First-principles data

Task: estimate the GGA-PBEsol result for CuZnInSb2 [Pmmm].
Answer: computed band gap 0.0 eV

Task: estimate the PBE+D3(BJ) result for Ga8Se7S [P3m1] (biaxial ε∥ = -1%, (0001) plane).
Answer: strain normal to the (0001) plane 0.613 %

Q: What does r²SCAN+D3(BJ) give for NbBr4 (niobium(IV) bromide) [C2/m] (biaxial ε∥ = +3%, (100) plane)?
A: The volume is 30 Å³/atom.
As measured, unstrained NbBr4 (C2/m) has a volume of 28.93 Å³/atom (298 K, diffraction).

Task: estimate the PBEsol+U result for spinel CdCr2S4 [Fd-3m] (spins ferromagnetic).
Answer: magnetic moment 0.9 μB/atom
Measurements on CdCr2S4 (Fd-3m) find a saturation moment per atom of 0.8571 μB.

Task: estimate the GGA-PBE result for NaYO2 (sodium yttrium oxide) [R-3m].
Answer: volume 14 Å³/atom
In experiments on NaYO2 (C2/c), the volume is 13.62 Å³/atom (diffraction).

Q: What does GGA-PBEsol give for PbSi3C4 [P3m1]?
A: The volume is 12 Å³/atom.

Task: estimate the SevenNet-0 (machine-learned potential) result for NbTa3 [P4/mmm].
Answer: volume 18 Å³/atom

Q: What does PBEsol+SOC give for cubic perovskite caesium tin bromide (biaxial ε∥ = +2.4%, (111) plane) (remark: doubtful: the gap is so narrow that the bands may be crossed or inverted)?
A: The computed smallest direct gap is 0.062 eV.